HSE06@PBE gives CaH4CdO4 in P2/m a computed minimum direct energy gap of 4.366 eV.

Experiment gives bulk GaAs (sphalerite, F-43m) a band gap of 1.42 eV (298 K). PBEsol gives 2H-GaAs (11-20) (10.0 Å thick) a computed minimum direct energy gap of 1.284 eV.

PBE predicts that Sn3S2Se4 in R3 has a computed minimum direct energy gap of 0.874 eV.

PBE0@PBE gives GaB2As3 (100) in Imm2 (7.2 Å thick) a computed minimum direct energy gap of 1.882 eV.

optB88-vdW predicts that a slab model of the (110) surface of cadmium telluride CdTe (~14 Å thick, outermost Te replaced by Se) has a computed minimum direct energy gap of 0.956 eV.

LDA gives the sodium indium selenide NaInSe2 in R-3m a computed minimum direct energy gap of 1.116 eV.

revPBE gives ordered Si0.5Ge0.25Sn0.25 (11-20) in R3m (8.2-Å-thick slab passivated with hydrogen) a computed minimum direct energy gap of 1.265 eV.

In experiments on bulk ZnS (sphalerite, F-43m), the band gap is 3.6 eV. LAK gives the (110) surface of zinc-blende ZnS in F-43m (15.4 Å film) a computed minimum direct energy gap of 3.243 eV.

r2SCAN predicts that the (010) surface of In2AlPAs2 in Cm (4.2 Å film) has a computed minimum direct energy gap of 2.143 eV.

HSE06@PBE predicts that a (11-20) film of MgZn4S5 (about 8 Å thick (on the ordered crystal's own axes), with Te for the outermost S) has a computed minimum direct energy gap of 3.120 eV.

HSE06@PBE predicts that PtGeSe in Pca2_1 has a computed minimum direct energy gap of 1.431 eV.

PBE0@PBE gives a slab model of the (11-20) surface of ordered In0.5Ga0.5N (thickness t ≈ 8 Å (ordered-cell indices), Sb substitution at the outermost In sites) a computed minimum direct energy gap of 2.952 eV.

In the lab, bulk Si (Fd-3m) shows a smallest direct gap of 3.4 eV (300 K). LDA predicts that hexagonal diamond Si (11-20) in P6_3/mmc (7.6-Å-thick slab passivated with hydrogen) has a computed minimum direct energy gap of 1.835 eV.

PBEsol gives a slab model of the (100) surface of indium gallium aluminum arsenide InGaAlAs3 (thickness ≈ 8 Å, indexed as {100} in the underlying tetragonal cell, P substituted for the outermost As) a computed minimum direct energy gap of 1.107 eV.

In experiments on bulk C (diamond, Fd-3m), the smallest direct gap is 7.12 eV (single crystal, 133 K, reflectance). HSE06 predicts that the (111) surface plane of diamond (C) (12.3-Å-thick slab passivated with hydrogen) has a computed minimum direct energy gap of 3.322 eV.

PBE0@PBE predicts that ordered Sn0.5Ge0.5Se in Pmc2_1 has a computed minimum direct energy gap of 1.740 eV.

r2SCAN predicts that a slab model of the (110) surface of Mg2Pb intermetallic (~10 Å thick) (remark: doubtful: the gap is so narrow that the bands may be crossed or inverted) has a computed minimum direct energy gap of 0.048 eV.

HSE06 predicts that a free-standing 2D crystal of GeAsSe in Pnna (layer count 2) has a computed minimum direct energy gap of 2.555 eV.

HSEsol predicts that B2AsSb (11-20) in P3m1 (5.3 Å thick) (remark: doubtful: the step to a band edge, which was taken from another method's bands, may not hold here) has a computed minimum direct energy gap of 0.959 eV.

HSE06 gives MoSTe in R3m a computed minimum direct energy gap of 1.870 eV.

r2SCAN+D3(BJ)-ATM predicts that ordered Sn0.5Si0.5O2 in P-42_1m has a computed minimum direct energy gap of 2.804 eV.

PBE0@PBE gives MgGeO2 (001) in Pnma (5.0 Å thick) a computed minimum direct energy gap of 5.348 eV.

As measured, bulk Al2O3 (α, R-3c) has a band gap of 8.8 eV (direct). HSE06@PBE predicts that θ-Al2O3 (100) in C2/m (5.7 Å thick) has a computed minimum direct energy gap of 6.149 eV.

PBE gives In4AlP3As2 in R3m a computed minimum direct energy gap of 0.238 eV.

As measured, In0.2Ga0.8As (alloy, F-43m) has a band gap of 1.13 eV (film, 300 K, direct; epitaxial single crystal on (100) GaAs, n = 1e17-1e18 cm-3, electroreflectance). HSE06 gives ordered In0.2Ga0.8As (100) in I-4 (4.6 Å thick) a computed minimum direct energy gap of 1.008 eV.

In the lab, bulk AlN (wurtzite, P63mc) shows a band gap of 6.2 eV (298 K). HSE06@PBE gives the (10-10) surface of wurtzite AlN in P63mc (5.4 Å film) a computed minimum direct energy gap of 3.877 eV.

Measurements on Si3N4 (Fd-3m) find a band gap of 5.05 eV. r2SCAN predicts that beta-Si3N4 in P6_3/m has a computed minimum direct energy gap of 5.178 eV.

When bulk Sb2S3 (Pnma) is measured, the smallest direct gap is 1.72 eV (single crystal, direct, optical absorption). PBE0@PBE predicts that a sheet of Sb2S3 in Pnma (2 layers) has a computed minimum direct energy gap of 2.542 eV.

In the lab, bulk HfO2 (monoclinic, P21/c) shows a smallest direct gap of 5.61 eV (powder, 300 K, diffuse reflectance). HSE06@PBE predicts that ferroelectric orthorhombic HfO2 (100) (7.8 Å thick) has a computed minimum direct energy gap of 5.944 eV.

Experiment gives CdCl2 (R-3m) a band gap of 6.4 eV (single crystal, near-normal-incidence reflectance). PBE+D3 gives CdCl2 in P-4m2 a computed minimum direct energy gap of 2.954 eV.

HSE06 gives Pb3Se2Te (010) in P2_1/m (8.8 Å thick) (remark: doubtful: the k-points may have missed a band edge, or a crossing of bands) a computed minimum direct energy gap of 1.608 eV.

LDA gives the (11-20) surface plane of sodium lanthanum oxide NaLaO2 in R-3m (5.4 Å thick) a computed minimum direct energy gap of 1.792 eV.